Simulation summary

Calculations on CoCuS₂Tl (Cc) with r2SCAN yield a calculated lowest direct bandgap of 0.94 eV.
Calculations on As₇K₃ (R3̄) with HSE06 yield a calculated lowest direct bandgap of 1.91 eV.
Calculations on La₂NbO₆Tl (C2/m) with HSE06 yield a calculated lowest direct bandgap of 4.56 eV, a density ρ of 6.92 g/cm3 and a decomposition energy (negative if stable) of 10 meV atom⁻¹.
Calculations on In(OH)2F (Cc) with r2SCAN+rVV10 yield a calculated lowest direct bandgap of 3.48 eV.
Calculations on B₂Mg₃N₄ (Ibam) with HSE06 yield a calculated lowest direct bandgap of 3.90 eV.
Calculations on HgKLuTe₃ (R3̄m) with HSE06 yield a calculated lowest direct bandgap of 1.34 eV.
With PBE, we obtain for F₆IRb (Fm3̄m) a calculated lowest direct bandgap of 4.21 eV.
With HSE06, we obtain for MgIn₂Te₄ (magnesium indium telluride) (I4̄) a calculated lowest direct bandgap of 2.03 eV.
With HSE06, we obtain for Rb₂SiTe₃ (C2/m) a calculated lowest direct bandgap of 1.75 eV.
Calculations on LuOCl (lutetium oxychloride) (P4/nmm) with HSE06 yield a calculated lowest direct bandgap of 6.15 eV, a density ρ of 6.66 g/cm3 and a decomposition energy (negative if stable) of 73 meV atom⁻¹.
Calculations on Sr3GeO5 (P-43m) with HSE06 yield a calculated lowest direct bandgap of 3.86 eV, a density ρ of 4.63 g/cm3 and a decomposition energy (negative if stable) of 62 meV atom⁻¹.
Calculations on Fe₂O₅Po (P4/mmm) with r2SCAN+U yield a calculated lowest direct bandgap of 2.77 eV.
With PBE, we obtain for HgF2 (I4/mcm) a calculated lowest direct bandgap of 0.91 eV.
With r2SCAN+U, we obtain for Na3FeF6 (R-3) a calculated lowest direct bandgap of 4.09 eV.
With HSE06, we obtain for CaLu₂Se₄ (Fd3̄m) a calculated lowest direct bandgap of 3.17 eV.
With r2SCAN+rVV10, we obtain for Cs₂F₆FeTl (Fm3̄m) a calculated lowest direct bandgap of 2.08 eV.
Calculations on AgAl₅Se₈ (Cm) with HSEsol yield a calculated lowest direct bandgap of 2.16 eV, a density ρ of 3.98 g/cm3 and a decomposition energy (negative if stable) of 66 meV atom⁻¹.
Calculations on UNF2 (Cmcm) with HSE06 yield a calculated lowest direct bandgap of 2.24 eV.
With HSE06, we obtain for K₅RbS₃ (Imm2) a calculated lowest direct bandgap of 3.30 eV.
With r2SCAN, we obtain for Cu₂MgS₄Si (Cmcm) a calculated lowest direct bandgap of 2.14 eV. In the lab, Cu2MgS4Si (Pmn21) shows a band gap of 3.2 eV (powder, UV/Vis/NIR diffuse reflectance).
With r2SCAN, we obtain for F₄FeRb₂ (I4/mmm) a calculated lowest direct bandgap of 1.42 eV.
Calculations on NaZnSb (P4/nmm) with HSE06 yield a calculated lowest direct bandgap of 0.07 eV, a density ρ of 4.73 g/cm3 and a decomposition energy (negative if stable) of 6 meV atom⁻¹.
With r2SCAN+rVV10, we obtain for TaO₂Cl (tantalum dioxychloride) (P4/mmm) a calculated lowest direct bandgap of 3.03 eV.
Calculations on Ag₂Cl₆Tc (R3̄) with HSE06 yield a calculated lowest direct bandgap of 2.69 eV.
With HSE06, we obtain for NaCrTe2 (R-3m) a calculated lowest direct bandgap of 1.48 eV.
Calculations on Ga₂SSe₂ (Cc) with HSE06 yield a calculated lowest direct bandgap of 2.26 eV.
Calculations on BeCN₂ (P2₁/c) with HSE06 yield a calculated lowest direct bandgap of 3.08 eV.
Calculations on PSF₃ (thiophosphoryl fluoride) (Pnma) with r2SCAN+D4 yield a calculated lowest direct bandgap of 5.26 eV.
With HSE06, we obtain for LiMnAs (P4/nmm) a calculated lowest direct bandgap of 1.84 eV and a density ρ of 4.15 g/cm3. In experiments on it, the density is 4.02 g/cm³ (LiMnP type, measured density).
With PBE, we obtain for Cs2YIO6 (Fm-3m) a calculated lowest direct bandgap of 1.58 eV.
Calculations on Cu₂HfTe₄Tl₂ (C222) with HSE06 yield a calculated lowest direct bandgap of 1.67 eV.
Calculations on BaCuLuS₃ (Cmcm) with PBE yield a calculated lowest direct bandgap of 1.34 eV.